Simulation summary

Measurements on AlF5Fe (Immm) find a volume of 11.71 Å³/atom (diffraction). orthorhombic AlF₅Fe (Immm) was studied in GGA-PBE, where its volume equals 12.2 Å³/atom.

Within GGA-PBE, a monoclinic BCsSe₃(001) slab (P2₁/c) (11.8 Å thick) (remark: doubtful: it includes the strain energy of another functional's geometry) is found to have a surface energy of 0.16 J/m2.

The (001) surface of PtBiTe (P213) (13.5 Å film) was studied in GGA-PBE, where its surface energy equals 0.37 J/m2.

Within GGA-PBEsol, a trigonal B₂NP(112̄0) slab (P3m1) (5.8 Å thick) is found to have a surface energy of -0.16 J/m2.

orthorhombic Cl₄PbSn (Pmn2₁) was studied in GGA-PBE (remark: doubtful), where its lattice constant c equals 9.752 Å.

a rhombohedral AsGaInN(112̄0) slab (R3m) (5.6 Å thick) was studied in GGA-PBE, where its calculated smallest direct gap equals 0.521 eV.

Within GGA-PBE, an orthorhombic MnP₂V(010) slab (Pmn2₁) (5.3 Å thick) (remark: doubtful: it includes the strain energy of another functional's geometry) is found to have a surface energy of 2.43 J/m2.

Within GGA-PBEsol, rhombohedral CrTe₂Zn (R3̄m) (remark: not the ground state) is found to have a calculated band gap of 0.00 eV.

A substitutional lanthanum impurity at the barium site (La_{Ba}) in orthorhombic barium zinc oxysulfide (BaZnOS) (Cmcm) (1 out of 8) was studied in r²SCAN, where its substitution energy equals 0.77 eV.

The (0001) surface of hcp Gd (P63/mmc) (8.5 Å film) was studied in GGA-PBE (remark: doubtful), where its density of states within about 0.2 eV of the Fermi level equals 2.743 states/eV per atom and its spin polarisation near the Fermi level equals -16.62 %.

A neutral oxygen interstitial defect (Oᵢ) in trigonal CN₄Nb₄W (P3m1) (40-atom supercell) was studied in r²SCAN, where its largest shift of a host atom equals 0.707 Å.

Within r²SCAN, a neutral H interstitial in SnSi7Ge8 (I-4m2) (32-atom cell) is found to have a largest shift of a host atom of 0.505 Å.

A neutral N vacancy (site 6 of 8) in GaAl3N4 (Cm) (32-atom cell, from the pure elements) was studied in LDA (remark: doubtful: it includes the strain energy of another functional's geometry), where its formation energy equals 6.25 eV.

Within PET-OMat-S+D3(BJ) (machine-learned potential), a neutral sulfur-on-molybdenum antisite (S_{Mo}) in trigonal MoS₃TeW (P3m1) (pure-element reservoirs, 24-atom supercell) is found to have a formation energy of 5.70 eV.

Within PBE+D3(BJ), the (110) facet of tetragonal tin(IV) selenide (SnSe₂) (I4̄2d) (22.3 Å thick) (remark: doubtful: it includes the strain energy of another functional's geometry) is found to have a surface energy of 0.57 J/m2.

trigonal HfSeTe (P3m1) was studied in PBE+D3(BJ) (remark: doubtful: the cell and its end members may not have kept one structure), where its energy of mixing from HfSe2 and HfTe2 in the P-3m1 structure equals 6.812 meV/atom.

Within MACE-MPA-0 (machine-learned potential), tetragonal Ga₂NP₃Sc₂ (I4/mmm) is found to have a shear modulus (Hill average) of 49.01 GPa, a Young's modulus (Hill average) of 126.3 GPa and a highest zone-centre vibration of the computed cell of 451.9 cm⁻¹.

In experiments on bulk Al (Fm-3m), the band gap is 0 eV (a metal, no gap). The (110) facet of aluminium (Al) (8.5 Å thick) was studied in PBE+D3(BJ), where its calculated band gap equals 0.00 eV.

Na substituting for Li in chalcopyrite LiInTe2 (I-42d) (1 in 8) was studied in r²SCAN, where its lattice constant a equals 6.566 Å, its lattice constant c equals 12.65 Å, its mean distance from the doped site to its 4 nearest neighbours equals 2.969 Å and its change in volume per atom equals 2.048 %.

A free-standing 2D crystal of rhombohedral BiBr₆Sb (R3) (2-layer stack) was studied in optB88-vdW, where its electron affinity equals 4.72 eV.

Within GGA-PBE, a neutral sulfur-on-germanium antisite (S_{Ge}) in a sheet of germanium(II) sulfide (GeS) (32-atom supercell) (remark: doubtful) is found to have an ionization energy of 4.97 eV.

Within MACE-MPA-0 (machine-learned potential), the neutral aluminum vacancy (V_{Al}) (site 6 of 7) in monoclinic ordered Ga₀.₁₂₅Al₀.₈₇₅N (Cm) (pure-element reservoirs, 32-atom supercell) is found to have a formation energy of 8.84 eV.

The (001) surface of CsSeO4 (I41/amd) (7.3 Å film) was studied in r²SCAN, where its surface energy equals 0.12 J/m2.

Within GGA-PBE, a free-standing 2D crystal of rhombohedral Sb₂SnTe₄ (R3̄m) (2-layer stack) is found to have a calculated band gap of 0.37 eV.

Within rev-vdW-DF2, a substitutional selenium impurity at the antimony site (Se_{Sb}) in rhombohedral AlBiGaSb (R3m) (1 out of 7) (remark: doubtful: it includes the strain energy of another functional's geometry) is found to have a substitution energy of -0.55 eV.

Within GGA-PBE, a sheet of Hf3ZrS4Se4 (Pm) (1 layer) is found to have an ionization energy of 5.83 eV.

A substitutional phosphorus impurity at the nitrogen site (P_{N}) (next to 3 Al and 1 Ta) in rhombohedral Al₃N₈Ta₃ (R3̄m) (1 out of 16) was studied in GGA-PBE, where its lattice constant a equals 6.097 Å, its lattice constant c equals 14.99 Å, its mean distance from the doped site to its 4 nearest neighbours equals 2.315 Å and its change in volume per atom equals 4.017 %.

The (100) facet of tetragonal gallium orthophosphate (GaPO₄) (I4̄) (9.9 Å thick) was studied in SCAN (remark: doubtful: it includes the strain energy of another functional's geometry), where its surface energy equals 1.03 J/m2.

rhombohedral O₃Rb₂Sn₂ (R3̄m) was studied in WC (remark: doubtful: it includes the strain energy of another functional's geometry), where its formation energy equals -1.43 eV/atom.

Within SCAN, tetragonal BaO₄RhSr (I4mm) (remark: doubtful) is found to have a spin polarisation near the Fermi level of -67.17 % and a largest spin moment on one atom of 0.583 μB.

The (001) surface of Sn4Ge3 (C2/m) (18.5 Å film) was studied in GGA-PBE, where its work function equals 4.15 eV.

monoclinic Al₂As₅GaIn₂ (Cm) was studied in PET-MAD-S 1.6 (machine-learned potential) (remark: without LO-TO splitting), where its highest zone-center phonon frequency equals 353 cm-1.